Simulation summary

Experiment gives GdCl3 (P63/m) a volume of 24.09 Å³/atom (diffraction). With DFT-r2SCAN, we obtain for hexagonal GdCl<sub>3</sub> a volume of 25 Å³/atom.
With DFT-r2SCAN, we obtain for Sr<sub>24</sub>CrHf<sub>3</sub>O<sub>32</sub> (space group P4/mmm) a volume of 17 Å³/atom.